First-principles data

At the PBE level, MoSeTe (P-6m2) (remark: doubtful) shows a hole mass (harmonic mean over directions) of 0.839 m_e.
At the r2SCAN level, Fe3Ni5Pt8 (Amm2) shows a net moment of 1.1 μB per atom.
According to r2SCAN, tetragonal PbSnBa2O6 (P4/mmm, no. 123) (at 4 GPa) (remark: doubtful) has a density of states within about 0.2 eV of the Fermi level of 0.010 states/eV per atom.
At the revTPSS level, Al7As4Sb3 (R3m) shows a calculated band gap of 0.7 eV. When Al7As4Sb3 (alloy, F-43m) is measured, the band gap is 1.64 eV (film, photocurrent spectrum).
According to r2SCAN, OsSb2 (Pnnm) (-1% uniaxial strain along [100]) has a volume of 22 Å³ per atom. Measurements on unstrained OsSb2 (Pnnm) find a volume of 21.26 Å³/atom (diffraction).
At the MACE-MPA-0 (machine-learned potential) level, CaCdAsI (Pmm2) shows a volume of 38 Å³ per atom.
According to PBEsol, Y2PCl3 (P4/mmm) (+3% uniaxial strain along [110]) has a volume of 27 Å³ per atom.
According to PBE, Ge2SiC (Pmm2) has an energy of formation of 0.4 eV per atom.
According to revPBE, monoclinic Ge4Si (C2/m, no. 12) (+1.6% biaxial strain in the (100) plane) (remark: doubtful: so small a gap may close between the k-points) has a calculated band gap of 0.0 eV. Experiment gives unstrained Ge0.8Si0.2 (diamond, random alloy, Fd-3m) a band gap of 0.85 eV (300 K).
At the CHGNet 0.3.0 (machine-learned potential) level, thortveitite-type Mg2As2O7 (-0.8% uniaxial strain along [100]) shows an energy relative to the unstrained cell of 0.209 meV/atom and a uniaxial stress, positive in tension of -0.690 GPa.
According to MACE-MPA-0 (machine-learned potential), monoclinic NbZrGe2Si2 (C2, no. 5) (remark: without LO-TO splitting) has a top optical phonon of 327 cm⁻¹.
At the WC level, rhombohedral PbNa4CTe (R3m, no. 160) shows a volume of 30 Å³ per atom.